- KSnAlF6 (P1): PET-MAD-S 1.6+D3(BJ) (machine-learned potential) (remark: doubtful) volume 13.5 Å³ per atom
- Mn2AlGe (I4mm): r2SCAN+rVV10 (remark: doubtful: the cells may be in different spin or electronic states, so their differences needn't come from the stated change) volume 13.2 Å³ per atom
- PdTl2F6 (#225): rMS-RPBEl volume 20.4 Å³ per atom
- RuCo8 (#139): HSE06 (remark: doubtful: the cell isn't fully relaxed) volume 12.2 Å³ per atom
- Rb2MgSiSe4 (#121): PBEsol volume 27.8 Å³ per atom
- kesterite Ag2ZnGeS4: vdW-DF2 volume 24.7 Å³ per atom
- CaPtPb2O6 (#65), under 5 GPa: mBEEF volume 13.8 Å³ per atom
- KLiHgS2 (#119): HSE06 volume 23.6 Å³ per atom
- BaAu2Ga2 (#139), [001] axis strained uniaxially by +2.25%: r2SCAN volume 23.4 Å³ per atom
- Nb3AlC2N2 (#156): SG4 volume 12.7 Å³ per atom
- Cs2PuBrCl5 (#8): PBEsol volume 32.4 Å³ per atom
- ZrTiNi4Si4 (#65): AM05 volume 13.0 Å³ per atom
- LaRhP (#109): LDA volume 19.6 Å³ per atom
- InAl5N4As2 (#146), under biaxial strain of +0.8% in the (0001) plane: PBEsol volume 16.0 Å³ per atom
- GeSi2 (P3m1): r2SCAN volume 20.9 Å³ per atom
- MgCd2C3N6 (#12): r2SCAN volume 12.4 Å³ per atom
- K2YBiSeS3 (#6): HSE06 volume 27.4 Å³ per atom
- full-Heusler NbFe2Al, under biaxial strain of -1% in the (110) plane: r2SCAN volume 12.5 Å³ per atom
- Ca2AuZn2 (#71): r2SCAN volume 22.4 Å³ per atom
- Ba3Sc4O9 (#148): r2SCAN volume 14.4 Å³ per atom
- CoB (#63): LDA volume 7.4 Å³ per atom [measured: CoB (Pnma): volume = 7.86 Å³/atom (diffraction)]
- Ba3Au2Cu2As4 (#164): HSE06 volume 25.6 Å³ per atom
- SrBe2P2 (#164): PET-OMAD-S+D3(BJ) (machine-learned potential) volume 16.3 Å³ per atom
- Mo4AlC2As (#187): PBEsol volume 13.1 Å³ per atom
- Cu2GaAlTe2Se2 (#5): HSE06 volume 24.8 Å³ per atom
- Mg3ZnO4 (#47), [010] axis strained uniaxially by -2%: rigid-ion Morse (force field) volume 9.3 Å³ per atom
- RhAs (P63/mmc): PBEsol volume 15.9 Å³ per atom [measured: RhAs (Pnma): volume = 15.09 Å³/atom (diffraction)]
- KAlSeTe (#24), [010] axis strained uniaxially by +2.4%: mBEEF volume 33.4 Å³ per atom
- Pt2Cu2AsPS4 (#8): HSE06 volume 17.0 Å³ per atom
- CaNiSn2Ge (#107): r2SCAN+rVV10 volume 21.4 Å³ per atom
- Cu2Co (#164): SevenNet-l3i5 (machine-learned potential) volume 11.6 Å³ per atom
- LaNiSi2 (#160): r2SCAN volume 18.7 Å³ per atom